Calculated properties

NbW3CN3 [Amm2] by DFT (LDA) (remark: doubtful: it includes the strain energy of another functional's geometry) → formation energy -0.7 eV/atom
Ta8MnMo [P-1], pressurized to 5 GPa by optB88-vdW → computed band gap 0.0 eV
Y2CN2O2 [P-3m1], +2.25% shear strain between [11-20] and [1-100] by hybrid DFT (HSE06) → computed smallest direct gap 5.205 eV
SrCO3 [R3m] by DFT (PBEsol) → bulk modulus 56 GPa [expt.: SrCO3 (Pnma): bulk modulus = 64 GPa (Brillouin scattering)]
AuGaS2 [Cc] by DFT (LDA) (remark: without LO-TO splitting) → highest zone-center phonon 405 cm-1
WNb2Mo3 [Amm2] by MS1 → density of states within about 0.2 eV of the Fermi level 0.492 states/eV per atom
LuHAt2 [P63/mmc], pressurized to 1 GPa by PET-MAD-S 1.6+D3(BJ) (machine-learned potential) → lowest optical phonon at the zone centre (negative if imaginary) 16.71 cm⁻¹
Y3O4Br [P4/mmm] by DFT (r2SCAN) → lowest optical phonon at the zone centre (negative if imaginary) -40.40 cm⁻¹, mean electronic relative permittivity 3.962, long-wavelength refractive index (mean over directions) 1.990, birefringence (extraordinary less ordinary index) -0.176
CaAl2Ge2O8 [P-3] by DFT (PBEsol) → elastic constant C33 147.8 GPa, elastic constant C44 29.88 GPa, Poisson's ratio (Hill average) 0.322, longitudinal speed of sound in a polycrystal 6.576 km/s, transverse speed of sound in a polycrystal 3.367 km/s, elastic Debye temperature 469.4 K
YScCu2O4 [P-3m1] by DFT (PBEsol) → static dielectric constant 14
GeSi10C [P3m1], (11-20)-plane biaxial strain: +1.5% by MACE-MPA-0 (machine-learned potential) (remark: without LO-TO splitting) → highest zone-center phonon 621 cm-1
Sc6N3SO2 [C2/m] by WC → density of states within about 0.4 eV of the Fermi level 0.290 states/eV per atom